DFT results

Crystal, Space group, System, measured, Method, Volume per atom [Å^3/atom]
Pb5STe4, I4/mmm, -1.5% uniaxial strain along [100], -, GFN1-xTB (tight binding), 28.6
PtH4, I41md, +1% biaxial strain in the (001) plane, -, DFT-PBEsol, 7.8
Al₄AsSb₃, Amm2, -, -, PBE+D3(BJ), 27.6
InGaNAs, R3m, (0001)-plane biaxial strain: +1.2%, -, DFT-PBE, 20.0
BaFe₂TiO₆, R3, +1% uniaxial deformation along [0001], -, DFT-PBEsol, 11.6
Cs3LuBr6, Fm-3m, at 1 GPa, -, DFT-PBEsol, 41.4
ZrTiGe₂Si₂, P2, (001)-plane biaxial strain: +1%, -, MACE-MPA-0 (machine-learned potential), 16.4
LiNbO₃, C2/m, +0.5% uniaxial deformation along [010], "unstrained LiNbO3 (R3c): volume 10.62 Å³/atom (293 K, diffraction)", r²SCAN+rVV10, 11.8
3R-LaCuO₂, -, -, volume 18.10 Å³/atom (diffraction), DFT (LDA), 17.5
NaLiNb₂O₆, R32, -, -, DFT-PBEsol, 11.2
H₂CoO₂, P3̄m1, (0001)-plane biaxial strain: -1.6%, -, optB88-vdW, 7.6
PdInSi, I4mm, -, -, PET-OMat-S (machine-learned potential), 18.3
Sn2GeSi, Pmm2, -0.75% biaxial strain in the (001) plane, -, PET-MAD-S 1.6 (machine-learned potential), 27.8
Fe2PdNi, P3m1, -, -, DFT-PBEsol, 12.1
Mg₂Zn₂S₃Se, P3m1, -, -, DFT-PBEsol, 21.6
TiCoSi, Pnma, -3% uniaxial deformation along [010], -, DFT (LDA), 12.2